Simulation summary

La2SSe2 (space group C2/m) | DFT-PBEsol | volume: 32.4 Å³ per atom
Sr2Pd2Al (space group Fdd2) | DFT (r2SCAN) | density of states within about 0.2 eV of the Fermi level: 0.513 states/eV per atom
BeSe2 (space group Pnnm) | r2SCAN-L | energy of formation: -0.27 eV per atom
BiC2GaSc4 (space group P-6m2) | r2SCAN+rVV10 | energy of formation: -0.77 eV per atom
Mn2NiZnC (space group P4/mmm), spins up-up-down | DFT (LDA) | largest spin moment on one atom: 1.825 μB | energy relative to the parallel start: 16.28 meV per Mn atom
FeCo3Ru4Ni6 (space group Pm) | SevenNet-l3i5 (machine-learned potential) (remark: without LO-TO splitting) | top optical phonon: 325 cm⁻¹
LuHI2 (space group P63/mmc), -0.8% uniaxial strain along [11-20] | vdW-DF-cx | calculated band gap: 2.81 eV
reidite (zirconium orthosilicate), under biaxial strain of -0.75% in the (110) plane | hybrid DFT (HSE06) | calculated band gap: 6.06 eV [measured: unstrained ZrSiO4 (I41/amd): band gap 7.1 eV (estimate from synchrotron-excited luminescence spectra)]
Br5CuLi4 (space group R3m) | DFT (r2SCAN) | energy of formation: -1.57 eV per atom
C4Cr2NbTa (space group R3m), R3m atomic arrangement with 30% mixed pairs | PET-OMat-S (machine-learned potential) | volume: 10.1 Å³ per atom
SrNiCu4 (space group P-6m2) | PET-OMat-S (machine-learned potential) | shear modulus (Hill average): 40.18 GPa | Young's modulus (Hill average): 104.8 GPa | elastic constant C11: 125.6 GPa | elastic constant C12: 60.14 GPa | elastic constant C13: 67.71 GPa | elastic constant C33: 172.1 GPa
Ba2MnS6U (space group Fm-3m), +1.5% [110] uniaxial strain | TASK | largest spin moment on one atom: 4.195 μB
F5LuNi (space group C2/c) | DFT-PBEsol (remark: doubtful) | hole mass (harmonic mean over directions): 7.325 m_e
Cu2Ni5V (space group I4/mmm) | DFT (r2SCAN) | energy of formation: -0.10 eV per atom
La3PbB (space group Pm-3m) | PET-OMat-S (machine-learned potential) | energy of formation: -0.31 eV per atom
C9H3Br2NO2S (space group C2/c) | HSE06+D3(BJ) | mean electron mass: 6.73 electron masses